| crystal | space group | case | method | remark | result | experiment |
|---|---|---|---|---|---|---|
| Zr2FeAs2 | P63/mmc | - | r2SCAN meta-GGA | - | V/N 17 Å^3/atom | - |
| C24F16N2 | P21/c | - | DFT-LDA | - | computed Eg 1.7 eV | - |
| HfZr3S6Se2 | R-3m | - | HSE06 hybrid DFT | - | V/N 24 Å^3/atom | - |
| Pb4SSe2Te | I-42m | - | DFT (PBEsol) | - | V/N 39 Å^3/atom | - |
| ScKS2O8 | C2/m | - | r2SCAN meta-GGA | doubtful: two programs disagree under PBEsol | lattice angle β of the conventional cell 94.00 degrees | - |
| Nb3Au5 | P4/mmm | - | r2SCAN meta-GGA | - | V/N 18 Å^3/atom | - |
| Mn6S4SeTe | Cm | - | BEEF-vdW | not the ground state | computed Eg 0.0 eV | - |
| KLuO2 | P63/mmc | at 10 GPa | r2SCAN meta-GGA | - | V/N 14 Å^3/atom | - |
| CdSiAsN | I212121 | - | HSE06 hybrid DFT | - | DOS within ~0.2 eV of EF 0.011 states/eV per atom | - |
| Ti6GaSi | P-6m2 | - | HSE06 hybrid DFT | - | computed Eg 0.0 eV | - |
| ZnAl4P4S | R3m | - | DFT (PBEsol) | - | static relative permittivity 10 | - |
| Sr3SiN3 | R-3 | - | HSE06 hybrid DFT | - | computed Eg 0.7 eV | - |
| V2TiSi2C5 | P3m1 | +1% biaxial strain in the (0001) plane | DFT (PBEsol) | - | V/N 11 Å^3/atom | - |
| carbon dioxide (CO2) | Pbcn | at 4 GPa | r2SCAN+D4 | - | V/N 11 Å^3/atom | CO2 (Pa-3) at ambient pressure: volume = 14.82 Å³/atom (150 K, diffraction) |
| NaAg2PS4 | I-42m | - | r2SCAN+D3(BJ) | - | V/N 22 Å^3/atom | - |
| Ti2Nb2C3 | R-3m | - | DFT (PBEsol) | without LO-TO splitting | top zone-centre optical mode 673 1/cm | - |
| Bi3SbSeTe5 | R3m | at 1 GPa | DFT-LDA | - | V/N 31 Å^3/atom | - |
| HfZr4In | P4/mmm | - | PET-OMat-S (machine-learned potential) | - | ΔHf -0.1 eV atom⁻¹ | - |
| CsRb3P2Br10 | Pmm2 | - | r2SCAN meta-GGA | - | computed lowest direct band-gap energy E_dir 2.774 eV | - |
| TaWMo2Se8 | Imm2 | - | r2SCAN+D3(BJ) | - | V/N 21 Å^3/atom | - |
| Ba2CaMoO6 | I4/m | - | SCAN+rVV10 | - | ΔHf -3.1 eV atom⁻¹ | - |
| Pb4MgSe3Te2 | R-3m | - | GFN1-xTB (tight binding) | - | lowest zone-centre optic mode frequency (negative when imaginary) 22.60 1/cm | - |
| Pb4MgS2Se3 | R-3m | - | r2SCAN meta-GGA | - | Debye temperature from elastic constants 224.1 K | - |
| Mn2SnPb3 | Fmm2 | +2.4% biaxial strain in the (001) plane | DFT (PBEsol) | - | V/N 22 Å^3/atom | - |
| ZnCoCr3AlSe8 | R3m | - | MACE-MPA-0 (machine-learned potential) | not the ground state; without LO-TO splitting | top zone-centre optical mode 303 1/cm | - |
| Sc4AlSiNO8 | P21/c | - | HSE06 hybrid DFT | doubtful | directionally averaged hole effective mass (harmonic mean) 3.872 mₑ | - |
| BaSbO3 | C2/m | on the lattice of BaBiO3 | r2SCAN meta-GGA | - | computed lowest direct band-gap energy E_dir 2.002 eV | unstrained BaSbO3 (breathing-distorted cubic perovskite, Fm-3m): smallest direct gap = 2.54 eV (powder, 300 K, diffuse reflectance spectroscopy) |
| ordered Sr0.5Ca0.5Se2 | P4/mmm | - | SevenNet-l3i5 (machine-learned potential) | - | energy relative to the ordered C2/m structure 6.911 meV/atom | - |
| Y3P2 | R-3m | - | DFT (PBEsol) | - | DOS within ~0.2 eV of EF 0.730 states/eV per atom; Hill shear modulus 22.97 GPa; Young's modulus (Voigt–Reuss–Hill average) 61.33 GPa; c11 122.0 GPa; c12 34.07 GPa; c13 33.44 GPa | - |
| indium sesquioxide (In2O3) | Pnma | - | r2SCANh | - | computed Eg 1.6 eV | In2O3 (Ia-3): band gap = 2.7 eV |
| MoRu2Ni | P4/mmm | - | WC | - | DOS within ~0.2 eV of EF 0.697 states/eV per atom; average electron speed at the Fermi level 4.439 10⁵ m/s | - |
| Mg2SnSiN4 | I-42m | +0.5% uniaxial strain along [001] | DSH | - | photon energy at which the absorption coefficient reaches 10 μm⁻¹ 4.739 eV; power reflection coefficient at 589 nm 13.02 %; real part of the complex refractive index at 589 nm 2.129; optical constant k at λ = 589 nm 0.000; real part of the complex refractive index at 193 nm 2.807; optical constant k at λ = 193 nm 0.767 | - |